Simulation summary

C$_{6}$H$_{8}$O$_{4}$ (No. 1) (+1.2% biaxial strain parallel to (010)) was studied in rVV10 (remark: doubtful), where its harmonic mean of the directional hole effective masses equals 4.657 m₀.

MoNi7 (Fm-3m) was studied in DFT-r2SCAN, where its magnetic moment per atom equals 0.3 μ_B/atom.

Within DFT (LDA), tetragonal MnRh$_{2}$Sb is found to have a volume of 15 A^3/atom.

CoWSb$_{2}$ (No. 194) was studied in PET-OMat-S (machine-learned potential), where its isotropic shear modulus μ (Hill approximation) equals 52.15 GPa, its Young's modulus (Voigt–Reuss–Hill average) equals 138.5 GPa, its second-order elastic constant C$_{11}$ equals 165.8 GPa, its second-order elastic constant C$_{12}$ equals 98.69 GPa, its second-order elastic constant C$_{13}$ equals 125.3 GPa and its second-order elastic constant C$_{33}$ equals 200.8 GPa.

Within SevenNet-l3i5 (machine-learned potential), Ag2PdF3Br (Amm2) (remark: without LO-TO splitting) is found to have an ω$_{max}$(Γ) of 450 1/cm.

Within DFT-HSE06, Nb2GaC (R-3m) is found to have a density of states within about 0.2 eV of the Fermi energy of 0.358 states/eV per atom, an average v$_{F}$ of 5.849 10⁵ m/s, an isotropic shear modulus μ (Hill approximation) of 77.40 GPa, a Young's modulus (Voigt–Reuss–Hill average) of 202.4 GPa, a second-order elastic constant C$_{11}$ of 330.0 GPa and a second-order elastic constant C$_{12}$ of 99.38 GPa.

MgMnSe$_{2}$ (No. 123) (pressurized to 10 GPa) was studied in DFT (LDA) (remark: not the ground state), where its volume equals 16 A^3/atom.

Within r2SCAN+D3(BJ), I (No. 139) (pressurized to 4 GPa) is found to have a lattice parameter along the a axis of 3.139 Å, a lattice parameter c of 6.702 Å, a mass density of 6.383 g/cm^3, a ⟨d$_{NN}$⟩ of 3.139 Å, a minimum distance from I to its nearest neighbors of 3.139 Å and a d$_{max}$ from I to its first coordination shell of 3.139 Å. In the lab, I2 (rhombic, Cmce) at ambient pressure shows a density of 4.93 g/cm³.

Within DFT-PBEsol, BaSrScSbO$_{6}$ (No. 146) (fixed BaSrScBiO$_{6}$ cell) is found to have an effective mass of electrons of 0.61 m₀.

Sr$_{2}$MgAl$_{3}$ (No. 8) was studied in DFT-PBEsol, where its enthalpy of formation equals -0.2 eV/atom.

Ga2TeS (P4/mmm) was studied in rSCAN, where its density of states within about 0.2 eV of the Fermi energy equals 0.326 states/eV per atom and its average v$_{F}$ equals 9.313 10⁵ m/s.

ZnAs$_{2}$ (No. 164) was studied in RPA@r2SCAN, where its enthalpy of formation equals 0.1 eV/atom. As measured, ZnAs2 (P21/c) has a formation enthalpy of -73.61 kJ/mol, or -0.2543 eV/atom (emf of a molten-salt cell).

SiSb4S7 (P-3m1) was studied in DFT-HSE06 (remark: doubtful: it includes the strain energy of another functional's geometry), where its enthalpy of formation equals -0.1 eV/atom.

Within DFT-r2SCAN, TiAl$_{2}$ (No. 181) is found to have a density of states within about 0.2 eV of the Fermi energy of 1.152 states/eV per atom.

Within DFT-r2SCAN, ScHf$_{3}$C$_{2}$Se$_{2}$ (No. 156) (fixed ScHf$_{3}$C$_{2}$S$_{2}$ cell) is found to have a density of states within about 0.2 eV of the Fermi energy of 0.293 states/eV per atom.

Within DFT-PBEsol, Mg$_{3}$SnSi$_{2}$O$_{8}$ (No. 12) is found to have an effective mass of electrons of 2.35 m₀.